Computed values

Q: What does mBEEF give for Cu3AsS4 (P-43m) (remark: doubtful: the average over energy may be far from the value at the Fermi level itself, and can even change the other way)?
A: The density of states within about 0.4 eV of the Fermi energy is 0.364 states/eV per atom.

Q: What does HSE06 hybrid DFT give for SnGe2 (100) (I-4m2) (slab thickness 6.3 Å, H-passivated)?
A: The electron affinity χ is 3.45 eV.

Task: estimate the rVV10+SOC result for NbIr3 (0001) (P63/mmc) (8.9 Å thick layer).
Answer: surface energy per unit area 2.81 J m-2

Q: What does HSE06 hybrid DFT give for ordered In0.5Ga0.5N (100) (Pmc21) (8.3 Å thick layer)?
A: The calculated E_g is 1.69 eV.
When In0.5Ga0.5N (alloy, wurtzite, P63mc) is measured, the band gap is 1.75 eV (film, 295 K, optical absorption).

Q: What does EAM (force field) give for Co3Pt3Ni2 (Immm)?
A: The volume is 12.2 Å³/atom.

Task: estimate the DFT (PBEsol) result for Co3AgCu3 (R3m).
Answer: E_form 0.14 eV per atom

Q: What does r2SCAN meta-GGA give for L12 MnNi3 (Pm-3m)?
A: The spin polarization near the Fermi level is -25.71 % and the largest atomic spin magnetic moment is 3.621 μB.
Experiment gives it an ordered moment of 3.18 μB (powder, for Mn, ordered, W = 0.905, neutron diffraction).

Task: estimate the PET-OMat-S (machine-learned potential) result for Au6CuAl2 (Fmmm) (remark: without LO-TO splitting).
Answer: highest-frequency Γ mode without LO–TO splitting 260 cm^-1

Task: estimate the r2SCAN meta-GGA result for NaP (001) (P212121) (15.1 Å thick layer).
Answer: ionization energy 2.58 eV

Task: estimate the DFT (PBEsol) result for a neutral Ag monovacancy in Cs2LuAgCl6 (Fm-3m) (40-atom host supercell, chemical potentials taken from the elemental phases) (remark: doubtful).
Answer: E_f 1.01 eV

Q: What does HISS give for Al2NP (010) (Cm) (3.5 Å thick layer)?
A: The calculated direct band gap is 4.181 eV.

Task: estimate the TM result for BaHgAsF (100) (P4/nmm) (8.9 Å thick layer).
Answer: ionization energy 3.45 eV

Task: estimate the r2SCAN+D3(BJ) result for ScIn2Te4 (C2/m).
Answer: density of states within about 0.4 eV of the Fermi energy 0.440 states/eV per atom

Task: estimate the r2SCAN+rVV10 result for a neutral O interstitial in IrCo3Si2 (Pmc21) (24-atom cell, from the pure elements) (remark: doubtful: it includes the strain energy of another functional's geometry).
Answer: E_f 1.89 eV

Task: estimate the HSE03 result for Y3MnAl3Si2 (10-10) (P-62m) (11.8 Å thick layer) (remark: not the ground state; doubtful).
Answer: vacuum work function 2.91 eV

Task: estimate the DFT (PBEsol) result for Ge substituting for P (site 2 of 4) in Ga6AlP4As3 (Imm2) (substitution level 1/8).
Answer: energy of substitution 1.40 eV